Task: estimate the MEAM (force field) result for Mn3Co4Ni (space group Amm2).
Answer: bulk modulus B_0 179 GPa

Task: estimate the DFT (LDA) result for titanium dioxide-II (space group Pbcn).
Answer: a-axis lattice constant 4.505 Å, lattice constant b 5.445 Å, cell length c 4.854 Å, ρ_calc 4.455 g/cm3, mean nearest-neighbor separation 1.863 Å and shortest bond length from O to its first coordination sphere 1.863 Å
Measurements on it find a = 4.531, b = 5.501, c = 4.906 Å (powder, on the paper's own axes) and a density of 4.37 g/cm³ (srilankite).

Task: estimate the DFT-PBE result for InAlN2 (space group P3m1) (at 1.5 GPa).
Answer: lowest optical phonon frequency at Γ (imaginary shown as negative) 143.3 cm^-1

Task: estimate the GFN1-xTB (tight binding) result for SnCSi6 (space group R3m).
Answer: elastic tensor component C44 27.28 GPa, Poisson's ratio ν_H in the Hill approximation 0.355, theoretical Vickers hardness (H_v, empirical model) 4.729 GPa, longitudinal wave velocity of the polycrystalline aggregate 6.658 km s⁻¹, polycrystalline transverse sound velocity 3.157 km s⁻¹ and Debye temperature (elastic) 391.1 K

Task: estimate the DFT-PBE result for CoFe (space group R-3m) (+1.5% uniaxial strain along [0001]).
Answer: computed band gap 0.00 eV
Experimentally, unstrained CoFe (phase not stated) has a band gap of 0 eV (metallic, no gap).

Task: estimate the MACE-MPA-0 (machine-learned potential) result for TaNb4N5 (space group C2/m) (at 10 GPa).
Answer: volume 10.8 Å3/atom

Q: What does DFT-PBE give for CuZnS2 (space group Pmc2_1) (-1.5% uniaxial strain along [100])?
A: The d_max from S to its first coordination shell is 2.351 Å and the average Poisson strain is 0.514 %.

Q: What does MACE-MPA-0 (machine-learned potential) give for Fe2Pt3Ni3 (space group P4mm)?
A: The volume is 13.2 Å3/atom.

Q: What does DFT-PBE give for Al3BP4 (space group P-43m)?
A: The bulk modulus B_0 is 95 GPa.

Q: What does SevenNet-l3i5 (machine-learned potential) give for BaCaAl7Ga (space group P2) (+2% biaxial strain in the (010) plane)?
A: The elastic strain energy is 3.858 meV atom⁻¹ and the mean in-plane stress σ_∥ (positive = tensile) is 1.361 GPa.

Task: estimate the HSEsol result for TiSe2 (space group Pca21) (at 2 GPa).
Answer: computed smallest direct gap 0.913 eV
Experiment gives TiSe2 (P-3c1) a band gap of 0.11 eV (film, 2 layers, 10 K, ARPES).

Q: What does GFN1-xTB (tight binding) give for CoNi3Si8 (space group Pm-3m) (-1.5% biaxial strain in the (111) plane)?
A: The volume is 14.4 Å3/atom.

Q: What does DFT-PBE give for Cu4InGa3O8 (space group P-3m1) (-3% biaxial strain in the (0001) plane)?
A: The out-of-plane strain ε_⊥ for the (0001) orientation is 1.384 %.

Task: estimate the DFT-PBE result for TiAuCu2 (space group P4/mmm) (remark: doubtful: it includes the strain energy of another functional's geometry).
Answer: enthalpy of formation -0.09 eV per atom

Q: What does RPBE+D3 give for a two-dimensional (2D) nanosheet of AgBiCl4 (remark: doubtful)?
A: The reciprocal of the direction-averaged inverse hole effective mass is 1.460 m0.

Q: What does DFT-PBEsol give for Ti2MoN3 (space group I4/mmm) (at 4 GPa)?
A: The a-axis lattice constant is 2.983 Å, the cell length c is 12.65 Å, the ρ_calc is 6.892 g/cm3, the mean nearest-neighbor separation is 2.090 Å, the shortest bond length from N to its first coordination sphere is 2.085 Å and the d_max from N to its first coordination shell is 2.150 Å.

Task: estimate the PBE0 result for Sc3Al2InN6 (space group P-1) (P-1 order with 36% unlike pairs) (remark: doubtful: it includes the strain energy of another functional's geometry).
Answer: total-energy difference E − E(ordered Cm) -6.491 meV atom⁻¹

Task: estimate the PET-OMat-S (machine-learned potential) result for SnSi2 (space group Cm) (+1.2% uniaxial strain along [100]).
Answer: elastic strain energy 1.068 meV atom⁻¹ and uniaxial normal stress (compression negative) 1.162 GPa

Q: What does DFT-PBE give for ZrIr3B2 (space group P6/mmm)?
A: The ρ_calc is 14.56 g/cm3, the mean nearest-neighbor separation is 2.347 Å, the a-axis lattice constant is 5.421 Å, the cell length c is 3.089 Å and the average nearest-neighbor distance at the 4-coordinate Ir site is 2.199 Å.

Q: What does DFT-r2SCAN give for YbMg2Sb2 (space group P-3m1)?
A: The bulk modulus B_0 is 46 GPa.

Task: estimate the PBE+D3 result for wurtzite magnesium telluride (space group P6_3mc).
Answer: lowest optical phonon frequency at Γ (imaginary shown as negative) 36.63 cm^-1, mean high-frequency relative permittivity 5.490, mean long-wavelength refractive index 2.343 and double refraction (n_e − n_o) 0.026

Q: What does PET-OMat-S (machine-learned potential) give for Te2MoO9 (space group P4/mmm)?
A: The Hill-averaged shear modulus G_H is 128.6 GPa, the Young's modulus E in the Hill approximation is 303.3 GPa, the elastic tensor component C11 is 488.6 GPa, the elastic tensor component C12 is -3.24 GPa, the elastic tensor component C13 is -7.82 GPa and the elastic tensor component C33 is 480.8 GPa.

Task: estimate the DFT-HSE06 result for ZrVS4 (space group P-3m1).
Answer: net spin moment 0.17 μB/atom

Q: What does DFT-PBE give for rutile molybdenum dioxide (remark: doubtful)?
A: The largest atomic spin magnetic moment is 1.811 μ_B.